First-principles data

| Crystal | Symmetry | System | Functional | Remark | Result | experiment |
|---|---|---|---|---|---|---|
| Ga5N6Y | P-3m1, no. 164 | - | WC | - | hole effective mass (harmonic mean over directions) 1.008 mₑ | - |
| cubic Heusler GaMn3 | - | uniaxially strained by +3% along [110] | MACE-MPA-0 (machine-learned potential) | - | strain energy 5.313 meV per atom; applied uniaxial stress (σ > 0 for tension) 4.846 GPa | - |
| ordered Sn0.5Si0.5C | P-4m2, no. 115 | under biaxial strain of +0.5% in the (100) plane | HSE06@PBE | - | computed minimum direct band gap 2.813 eV | - |
| nevskite (BiSe) | P-3m1, no. 164 | under biaxial strain of -2.4% in the (0001) plane | DFT-LDA | - | strain energy 8.504 meV per atom; mean in-plane stress (negative in compression) -1.887 GPa | - |
| Cl6SnTl2 | Fm-3m, no. 225 | under biaxial strain of -0.8% in the (110) plane | DFT (PBE) | - | conduction-band effective mass 0.54 mₑ | - |
| fluorite CaF2 | - | - | DFT (PBEsol) | - | lowest zone-centre optic mode frequency (negative when imaginary) 254.0 cm^-1 | - |
| BaClNSn | R3m, no. 160 | - | PET-MAD-S 1.6 (machine-learned potential) | without LO-TO splitting | top zone-centre optical mode 444 cm^-1 | - |
| HfO4Sn | Pnc2, no. 30 | - | DFT (PBEsol) | doubtful | hole effective mass (harmonic mean over directions) 2.366 mₑ | - |
| orthorhombic MoO3 | - | +3.6% shear deformation between [010] and [100] | DFT-LDA | - | conduction-band effective mass 0.72 mₑ | - |
| Al2N5Sc2Y | Imm2, no. 44 | - | AM05 | - | computed band gap E_g 0.33 eV | - |
| L10 CoNi | - | under 5 GPa | SevenNet-0 (machine-learned potential) | - | lowest zone-centre optic mode frequency (negative when imaginary) 191.5 cm^-1 | - |
| O2Ti | Fm-3m, no. 225 | cell parameters taken from HfO2 | rSCAN | - | conduction-band effective mass 1.03 mₑ | unstrained O2Ti (anatase, I41/amd): electron mass 1 m_e (smallest effective mass, slightly oxygen-deficient) |
| Al2InO6Sc | P-3m1, no. 164 | under 9 GPa | DFT (PBEsol) | - | relative volume change -4.008 % | - |
| defect pyrochlore CsO6W2 | - | biaxially strained by +2% in the (001) plane, cell otherwise fixed | DFT (PBEsol) | doubtful | density of electronic states g(E) within roughly 0.4 eV on either side of the Fermi level 0.501 states/eV per atom | - |
| Co4NiY | P-6m2, no. 187 | +2.25% shear deformation between [11-20] and [0001] | DFT (PBE) | - | density of electronic states g(E) within roughly 0.2 eV on either side of the Fermi level 1.393 states/eV per atom; DOS spin polarization near E_F -75.36 %; highest spin magnetic moment among all atomic sites 1.516 μ_B; strain energy 0.849 meV per atom; τ_shear 0.934 GPa | - |
| AgAu4CuSn6 | P3m1, no. 156 | - | DFT (PBEsol) | - | computed band gap E_g 0.00 eV | - |
| BN | P-6m2, no. 187 | under biaxial strain of +2% in the (0001) plane | rev-vdW-DF2 | - | lowest zone-centre optic mode frequency (negative when imaginary) 53.58 cm^-1 | - |
| In2GaAl3N6 | P31m | -1.2% uniaxial strain along [0001] | DFT (PBE) | - | V/N 12.4 Å^3/atom | - |
| CdCl6Cs2Pb | P4/mmm, no. 123 | under biaxial strain of +0.5% in the (001) plane | WC | - | hole effective mass (harmonic mean over directions) 0.248 mₑ | - |
| MnNbV | Imma, no. 74 | - | LDA (VWN) | - | density of electronic states g(E) within roughly 0.2 eV on either side of the Fermi level 1.191 states/eV per atom; highest spin magnetic moment among all atomic sites 0.000 μ_B | - |
| HgNSe3 | C2/m, no. 12 | - | SevenNet-l3i5 (machine-learned potential) | doubtful: it includes the strain energy of another functional's geometry | formation energy from the elements 0.44 eV/atom | - |
| Co9EuSi2 | I41/amd, no. 141 | - | PBE+U | - | highest spin magnetic moment among all atomic sites 6.670 μ_B | - |
| SeSn3Te2 | P-3m1, no. 164 | under 2 GPa | PET-OMAD-S (machine-learned potential) | - | lowest zone-centre optic mode frequency (negative when imaginary) 54.81 cm^-1 | - |
| GaSb | Fm-3m | - | DFT (PBEsol) | - | V/N 23.1 Å^3/atom | - |
| As3Ga4N | Cmmm, no. 65 | under 8 GPa | DFT (PBE) | - | lattice parameter a 7.413 Å; b 10.01 Å; unit-cell parameter c 3.420 Å; ρ 6.773 g/cm3; mean nearest-neighbor separation 2.400 Å; minimum first-shell distance around Ga 2.269 Å | - |
| BaSr2Cr2O7 | I4/mmm | - | PBE+U | - | V/N 13.1 Å^3/atom | - |
| L12 AgAu3 | Pm-3m, no. 221 | - | EAM (force field) | - | V/N 16.8 Å^3/atom | - |
| Li2TaNbO6 | R3 | +3% uniaxial strain along [0001] | DFT (PBE) | - | mean transverse normal strain -0.739 % | - |
| ordered In0.75Ga0.25Sb | P-43m, no. 215 | - | MACE-MPA-0+D3(BJ) (machine-learned potential) | without LO-TO splitting | top zone-centre optical mode 198 cm^-1 | - |
| CuSn | P4/mmm, no. 123 | - | DFT (PBE) | - | V/N 19.1 Å^3/atom | CuSn (P63/mmc): volume 19.33 Å³/atom (diffraction) |
| Mg4STe3 | P-4m2 | +0.75% biaxial strain in the (001) plane | DFT (PBE) | - | lowest zone-centre optic mode frequency (negative when imaginary) 46.62 cm^-1 | - |
| GaIn5P6 | P3m1, no. 156 | uniaxially strained by +1.5% along [0001] | PET-OMat-S+D3(BJ) (machine-learned potential) | - | strain energy 1.957 meV per atom; applied uniaxial stress (σ > 0 for tension) 1.703 GPa | - |